Computed values

[r²SCAN] CaHgO2 (R-3m, No. 166) (remark: without LO-TO splitting): highest-frequency Γ mode without LO–TO splitting = 667 cm-1
[r2SCAN+rVV10] CsP7 (Pbcm, No. 57) (remark: without LO-TO splitting): highest-frequency Γ mode without LO–TO splitting = 487 cm-1
[r2SCAN+rVV10] Te (C2/m, No. 12) (remark: has imaginary modes; without LO-TO splitting): highest-frequency Γ mode without LO–TO splitting = 119 cm-1 [measured: Te (crystalline tellurium, P3121): highest zone-centre phonon 142 cm⁻¹ (Raman scattering)]
[r2SCAN+rVV10] AlSe (P6_3/mmc, No. 194) (remark: without LO-TO splitting): highest-frequency Γ mode without LO–TO splitting = 461 cm-1
[r2SCAN+U] Bi2MnInO6 (P1, No. 1) (remark: without LO-TO splitting): highest-frequency Γ mode without LO–TO splitting = 653 cm-1
[r²SCAN] CaGaAs (Pnma, No. 62) (remark: has imaginary modes; without LO-TO splitting): highest-frequency Γ mode without LO–TO splitting = 245 cm-1
[r2SCAN+rVV10] Ba4Hf3S10 (I4/mmm, No. 139) (remark: without LO-TO splitting): highest-frequency Γ mode without LO–TO splitting = 411 cm-1
[r²SCAN] CdGe2O5 (P-1, No. 2) (remark: without LO-TO splitting): highest-frequency Γ mode without LO–TO splitting = 870 cm-1
[r²SCAN] L12-ordered Cu3Ag (remark: without LO-TO splitting): highest-frequency Γ mode without LO–TO splitting = 225 cm-1
[r2SCAN+U] ZnMn3O7 (R-3) (remark: without LO-TO splitting): highest-frequency Γ mode without LO–TO splitting = 708 cm-1
[r²SCAN] Fe3Co (P4/mmm, No. 123) (remark: without LO-TO splitting): highest-frequency Γ mode without LO–TO splitting = 326 cm-1
[r2SCAN+rVV10] Ag2ScAlTe4 (I-4) (remark: without LO-TO splitting): highest-frequency Γ mode without LO–TO splitting = 303 cm-1